DFT results

Compound	Space group	Method	Result	experiment
Sc₆Zn₂CO	Fm-3m	DFT-r2SCAN	average volume of scandium atoms by Bader partitioning 12.4 Å^3; average volume of zinc atoms by Bader partitioning 34.6 Å^3; average volume of carbon atoms by Bader partitioning 16.7 Å^3; average volume of oxygen atoms by Bader partitioning 12.4 Å^3	-
Ca3PdIn3Si2	P-62m	DFT-r2SCAN	electric field gradient V_zz at Ca -0.65 ×10²¹ V/m²; calcium electric field gradient (EFG) asymmetry parameter 0.85; Ca quadrupolar coupling constant C_Q (absolute value) 0.639 MHz; highest nuclear quadrupole resonance frequency of calcium 0.126 MHz; electric field gradient V_zz at Pd 4.61 ×10²¹ V/m²; palladium electric field gradient (EFG) asymmetry parameter 0.00	-
Y₂PtGa₁₀	I4/mmm	DFT-r2SCAN	Y 4d electron count per atom (filled states) 2.0; centroid of the occupied Y 4d PDOS (E_F = 0) -2.96 eV; Pt 5d electron count per atom (filled states) 8.9; centroid of the occupied Pt 5d PDOS (E_F = 0) -4.57 eV; Ga 4s electron count per atom (filled states) 1.0; centroid of the occupied Ga 4s PDOS (E_F = 0) -7.26 eV	-
CaPd₂SbH	Cmcm	DFT-r2SCAN	D(E_F) with spin-orbit interaction 0.28 per eV per atom	-
CdZnS2	I-42d	r2SCAN+SOC	VB spin splitting 0.00 meV; spin-splitting energy ΔE (CB) 0.00 meV	-
Ba₄Te₃F₂	C2/m	r2SCAN+rVV10	E_hull 80 meV/atom; atomisation energy per atom 4.77 eV atom⁻¹; crystal density 5.33 g/cm³; energy of formation including the spin-orbit interaction -2.743 eV atom⁻¹	-
Ca₂LaZn	I4/mmm	DFT-r2SCAN	shortest La–Zn bond length 3.14 angstrom; shortest Ca–Zn bond length 3.23 angstrom; d_NN(Ca–Ca) 3.77 angstrom	-
Th2Au	I4/mcm	DFT-r2SCAN	d_NN(Au–Au) 3.02 angstrom; shortest Th–Au bond length 3.19 angstrom	-
La2Bi4O9	C2	DFT-r2SCAN	shear modulus μ 30.4 GPa; E-modulus 80.7 GPa; Poisson's ratio (μ) 0.33; crystal density 8.25 g/cm³; inverse volume compressibility 75.4 GPa; A_U 0.47	-
Nd₄Ni₃O₈	I4/mmm	r2SCAN+U	V/N 13 Å³ per atom	volume = 12.94 Å³/atom (diffraction)
Sc2H4S	R-3m	DFT-r2SCAN	N(E_F) 0.007 per eV per atom	-
LaNi₄Al₆	P-6m2	DFT-r2SCAN	unscreened Drude plasma frequency ħω_p 4.36 eV; minimum unscreened ħω_p over polarizations 3.46 eV; lowest plasmon energy 15.44 eV; plasmonic quality factor −ε_1/ε_2 at 633 nm 0.21; solar absorptance α_s (opaque) 39 %; daylight transmittance of a 10 nm film 27 %	-
Mg₃Pt₂	P-3m1	DFT-r2SCAN	absorption cross section per unit volume of a small sphere in water from 400 to 700 nm 21 μm²/μm³; absorption cross section per unit volume of a small sphere in water from 700 to 1350 nm 5.4 μm²/μm³	-
TiSi	Cmcm	DFT-r2SCAN	d_NN(Si–Si) 2.37 angstrom; shortest Ti–Si bond length 2.56 angstrom	-
Ta₄Fe₅Zn	P4/mmm	DFT-r2SCAN	magnetic moment per atom 0.0 Bohr magnetons per atom	-
B6H10	Cmc21	r2SCAN+rVV10 shifted to the HSE06 gap	direct optical absorption onset E_onset at 1 μm⁻¹ 5.00 eV; theoretical excess of the optical onset over the energy gap 0.23 eV; direct optical absorption onset E_onset at 10 μm⁻¹ 5.11 eV; direct-transition absorption coefficient α(589 nm) 0.00 per μm; ideal solar cell efficiency for a 0.5 μm thick absorber with direct absorption only 0.0 %	-